Compound	Symmetry	System	Theory	Remark	Result	measured
AlCoAg2F7	Imma, orthorhombic	Cl_F center (next to 2 Co), substituted fraction x = 1/28	PBEsol+DMFT	-	maximum long-time d-shell magnetic moment in the paramagnetic phase 2.938 μB; maximum equal-time d-shell moment 2.949 μB	-
UCrO4	P21/c	-	DFT-PBEsol	-	cell length a 5.597 Å; lattice parameter b 4.893 Å; c 5.762 Å; crystal density 8.054 g/cm^3; ⟨d_NN⟩ 1.989 Å; β angle of the conventional unit cell 112.3 deg	-
Pd3Fe	P6_3/mmc, hexagonal	-	DFT-r2SCAN	-	mean density of states in a window of roughly ±0.4 eV centred on E_F 0.650 states/eV per atom; spin polarization around the Fermi energy -39.94 %; largest on-site spin moment 3.568 μB	Pd3Fe (Pm-3m): ordered moment 3 μB (for Fe, a preliminary value, reduced to 0 K, by neutron diffraction, on an ordered as-cast sample)
In2Sr3As4	C2/m, monoclinic	(110) slab, 12.1 Å thick film	HSE12s	-	calculated minimum vertical band gap 1.406 eV	-
Sc6As3PS2	C2/m, monoclinic	S_As^{×} center (site 1 of 2), 36-atom supercell	SG4	-	mean density of states in a window of roughly ±0.4 eV centred on E_F 0.330 states/eV per atom	-
Pb3Cd4S5Se2	P1	Al substituting for Pb (site 3 of 3), 1 in 6	MS1	doubtful: it includes the strain energy of another functional's geometry	substitution energy E_sub -0.3 eV	-
La3Pt2NiSn3	P-62m	(10-10) surface, 19.7 Å film	DFT-HSE06	-	workfunction 2.8 eV	-
CaMnNiP2	I-4m2	(100) surface, 3.8 Å film	PBEsol+SOC	-	mean density of states in a window of roughly ±0.2 eV centred on E_F 0.557 states/eV per atom; largest on-site spin moment 2.894 μB; maximum absolute m_orb over all atomic sites 0.012 μB	-